According to PBEsol, SnSi2O6 [C2] (-1.2% biaxial strain in the (100) plane) has a volume of 14 Å³ per atom. At the MACE-MPA-0 (machine-learned potential) level, GaTa$_{2}$ [P6$_{3}$/mmc] shows a shear modulus (Hill average) of 69.74 GPa, a Young's modulus (Hill average) of 187.7 GPa, an elastic constant C11 of 332.0 GPa, an elastic constant C12 of 204.6 GPa, an elastic constant C13 of 96.19 GPa and an elastic constant C33 of 373.6 GPa. At the LDA level, SnCd$_{5}$ [R32] ((0001) plane strained biaxially by +2%, remaining dimensions unchanged) shows a density of states within about 0.2 eV of the Fermi level of 0.415 states/eV per atom. At the PBE level, MgNaAs [P4/nmm] ((001)-plane biaxial strain: -1.2%) shows a strain normal to the (001) plane of 0.716 %. According to PBEsol, ordered Hf$_{0.6}$Zr$_{0.4}$N [R$\bar{3}$m] ((0001) plane strained biaxially by -2.25%, remaining dimensions unchanged) has a density of states within about 0.2 eV of the Fermi level of 0.299 states/eV per atom and a mean in-plane stress, positive in tension of -16.25 GPa. At the PBE+U level, Bi2Fe2Ga2O9 [Pbam] shows a volume of 14 Å³ per atom. Experiment gives it a volume of 13.39 Å³/atom (diffraction). At the PBE level, ordered Mg$_{0.2}$Zn$_{0.8}$S [R3m] ((0001) plane strained biaxially by +3%, remaining dimensions unchanged) shows a mean electron mass of 0.17 electron masses. According to PET-MAD-S 1.6 (machine-learned potential), Cd$_{3}$B$_{2}$Sn$_{3}$C$_{2}$ [P$\bar{6}$m2] has a volume of 18 Å³ per atom. At the r2SCAN level, Ga$_{2}$NBr [P$\bar{6}$m2] shows a mean electron mass of 0.86 electron masses. At the PBEsol level, WO3 [Pm-3m] shows an energy relative to the Im-3 structure of 0.64 meV/atom. According to r2SCAN, Sn$_{2}$CuAg$_{2}$Ni$_{3}$ [Pmm2] ((001)-plane biaxial strain: +2%) has a volume of 15 Å³ per atom. At the PBE level, BiInAu$_{4}$ [P$\bar{6}$m2] (under 8 GPa) shows a density of states within about 0.2 eV of the Fermi level of 0.337 states/eV per atom. At the HSE06 level, a sheet of SnSSe shows a calculated band gap of 1.7 eV. According to LDA, GaAlP2 [P3m1] has a hole mass (harmonic mean over directions) of 0.310 m_e. According to PBEsol, Pb$_{2}$LiCsBr$_{6}$ [P4/mmm] has a hole mass (harmonic mean over directions) of 0.152 m_e. At the r2SCAN+D3(BJ) level, Zn$_{2}$CdMgO$_{4}$ [Amm2] (+1.5% strain applied along the [010] axis) shows a mean electron mass of 0.23 electron masses.